Simulation summary

Na8(O2)(PO4)2 (P-1); r2SCAN; volume: 13.2 Å³ per atom
KLiCdO2 (C2/m, no. 12); r2SCAN; volume: 14.6 Å³ per atom
Ba3NiSi (P-6m2, no. 187); r2SCAN+rVV10; volume: 38.8 Å³ per atom
IrTeI (Pmmn); r2SCAN+rVV10; volume: 28.6 Å³ per atom
Ni12Sn3Te2 (C2/m, no. 12); r2SCAN; volume: 13.9 Å³ per atom
Ba2InSbTe5 (Cmc21); r2SCAN+rVV10; volume: 36.4 Å³ per atom; vs experiment: Ba2InSbTe5 (Pnma): volume = 35.34 Å³/atom (153 K, diffraction)
LuRhBi (F-43m, no. 216); r2SCAN+rVV10; volume: 23.1 Å³ per atom
Ti5CuSn3 (P63/mcm, no. 193); LDA; volume: 16.8 Å³ per atom
Gd3O4Br (R-3m, no. 166); BEEF-vdW; volume: 17.9 Å³ per atom
ThCoSi3 (I4mm, no. 107); r2SCAN+rVV10; volume: 16.2 Å³ per atom
CuGaI2 (P-3m1, no. 164); HSE06+D3; volume: 31.3 Å³ per atom
SrCa2Sb2 (P-3m1, no. 164); r2SCAN; volume: 36.5 Å³ per atom
LaRu2SiN (Cmcm, no. 63); PBEsol; volume: 15.3 Å³ per atom
NaCaBiCl6 (P312); r2SCAN+rVV10; volume: 27.1 Å³ per atom
marcasite-type RuP2; r2SCAN+rVV10; volume: 14.5 Å³ per atom; vs experiment: volume = 14.42 Å³/atom (diffraction)
BeMoO4 (P3121, no. 152); r2SCAN; volume: 14.3 Å³ per atom
SrAgBi (P63/mmc); PBEsol; volume: 29.0 Å³ per atom; vs experiment: volume = 29.10 Å³/atom (diffraction)
LaCoNi4 (Cmmm, no. 65); r2SCAN; volume: 14.2 Å³ per atom
TiS2 (P63mc, no. 186); r2SCAN+D4; volume: 19.9 Å³ per atom; vs experiment: TiS2 (C2/m): volume = 39.12 Å³/atom (diffraction)
KYSiS4 (P21, no. 4); r2SCAN; volume: 24.8 Å³ per atom
γ-In2S3; r2SCAN+rVV10; volume: 22.7 Å³ per atom; vs experiment: In2S3 (R-3c): volume = 21.83 Å³/atom (diffraction)
Ba2Y2Rh7 (P-3m1, no. 164); PBE; volume: 22.1 Å³ per atom
Pd3US4 (Pm-3n); r2SCAN+rVV10; volume: 18.4 Å³ per atom
YNi3Ru3P4 (P-6m2); r2SCAN; volume: 13.3 Å³ per atom
KSnCl3 (Pnma, no. 62); r2SCAN+rVV10; volume: 27.5 Å³ per atom
TbAsS (Pnma, no. 62); r2SCAN; volume: 20.9 Å³ per atom
Zn4SiTe6 (C222, no. 21); r2SCAN+rVV10; volume: 29.1 Å³ per atom
BaSrSi2 (Pmmn); PBE; volume: 29.6 Å³ per atom
TlAlS2 (I4/mcm, no. 140); r2SCAN; volume: 23.9 Å³ per atom
K2Ag3Ca3Br11 (Cm); r2SCAN+rVV10; volume: 30.0 Å³ per atom
La2SbI2 (P-3m1); vdW-DF-cx; volume: 38.3 Å³ per atom
Cs2Zn3S4 (Ibam, no. 72); r2SCAN; volume: 25.8 Å³ per atom